DFT-PBEsol predicts that the (11-20) surface of AgCuCl2 (P3m1) (7.9 Å film) has an IP of 5.52 eV.

r2SCAN+D3(BJ) gives a sheet of InGaSe2 (P3m1) (2 layers) (remark: doubtful) an IP of 6.03 eV.

HSE06@PBE predicts that a sheet of CaCdBr4 (P2/m) (1 layer) has an IP of 8.18 eV.

DFT (LDA) gives a sheet of ZrSSe (R3m) (2 layers) (remark: doubtful) an IP of 6.51 eV.

DFT-r2SCAN predicts that Ge1 Sb2 Se2 Te2(10-11) surface (R-3m) (10.6 Å film) has an IP of 4.60 eV.

revPBE predicts that a sheet of Bi3 Sb1 Se2 Te4 (remark: doubtful) has an IP of 5.12 eV.

DFT-PBEsol gives a sheet of As1 B1 an IP of 4.96 eV.

DFT-r2SCAN gives a sheet of ordered GaTe$_{0.5}$Se$_{0.5}$ (Cm) (1 layer) (remark: doubtful) an IP of 5.56 eV.

DFT (LDA) predicts that a sheet of Cd1 Cl2 (R-3m) (2 layers) has an IP of 7.96 eV.

DFT-HSE06 predicts that the (11-20) surface of GaAlAsSb (P3m1) (6.3 Å film) has an IP of 5.49 eV.

DFT-PBEsol predicts that the (010) surface of β-Ga2Se3 (Cc) (11.7 Å film) has an IP of 5.40 eV.

WC gives a sheet of H1 Si3 (with F for the outermost H) an IP of 6.59 eV.

DFT-r2SCAN gives a sheet of α-GeSe (Pnma) (4 layers) an IP of 4.72 eV. Experiment gives GeSe (orthorhombic (GeS-type, Pnma)) an ionisation energy of 5.47 eV (photoemission).

DFT-HSE06 gives a sheet of rucklidgeite (PbBi$_2$Te$_4$) (2 layers) an IP of 5.30 eV.

DFT (LDA) gives the (11-20) surface of CdGeO3 (R-3c) (10.6 Å film) (remark: doubtful: the cells may differ in a second way, such as a distortion that only some of them made, so their differences needn't come from the stated change) an IP of 6.46 eV.

DFT-PBEsol predicts that Ba1 Cs1 I3(010) surface (Pnma) (5.2 Å film) has an IP of 6.39 eV.

LAK gives a sheet of Ag1 Bi1 Cl1 P1 (under +1% of biaxial strain in its plane) (remark: doubtful) an IP of 3.92 eV.

DFT-PBEsol gives S2 Se1 Zn3(11-20) surface (P3m1) (5.8 Å film) an IP of 5.88 eV.

DFT-PBE gives Al1 La1 O3(100) surface (I4/mcm) (10.8 Å film) an IP of 6.13 eV.

DFT-PBEsol gives clinopyroxene MgGeO$_3$(001) surface (5.1 Å film) an IP of 6.39 eV.

DFT-r2SCAN gives a sheet of Al2 Ga1 In3 Se4 Te2 an IP of 5.87 eV.

rev-vdW-DF2 gives a sheet of PbBrI (P3m1) (2 layers) (remark: doubtful) an IP of 6.99 eV.

RPBE predicts that a (11-20) film of In1 N1 (about 7 Å thick, with Ga for the outermost In) has an IP of 5.55 eV.

BLYP gives the (100) surface of GeSc2SeTe3 (Imm2) (8.7 Å film) an IP of 4.33 eV.

DFT-PBE gives ordered Ba$_{0.5}$Sr$_{0.5}$Hf$_{0.5}$Zr$_{0.5}$O$_3$(100) surface (I-4) (5.9 Å film) an IP of 4.94 eV.

DFT (LDA) gives a sheet of Cd1 I4 Pb1 (P2/m) (1 layer) an IP of 6.34 eV.

DFT (LDA) predicts that a sheet of 3R-MoS$_2$ (R3m) (4 layers) (remark: doubtful) has an IP of 5.28 eV. Measurements on MoS2 (2H monolayer, P63/mmc) find an ionisation energy of 6.02 eV (monolayer, UPS).

HSE06@PBE gives M'-type YTaO$_4$(010) surface (16.3 Å film) an IP of 8.84 eV.

DFT-HSE06 gives zinc-blende AlN(110) surface (4.6 Å film) an IP of 5.99 eV. In experiments on AlN (P63mc), the ionisation energy is 9.5 eV (air-exposed epitaxial film, unchanged after sputter and anneal, synchrotron ARUPS).

DFT-PBE predicts that the (010) surface of TlBiCl4 (Cmmm) (20.2 Å film) has an IP of 6.51 eV.

DFT-PBEsol predicts that ordered Ge$_{0.5}$Si$_{0.5}$O$_2$(010) surface (Cmmm) (12.3 Å film) has an IP of 7.82 eV.

DFT-HSE06 predicts that ordered Ga$_{0.6}$Al$_{0.4}$Sb(100) surface (Imm2) (6.5 Å film) has an IP of 5.14 eV.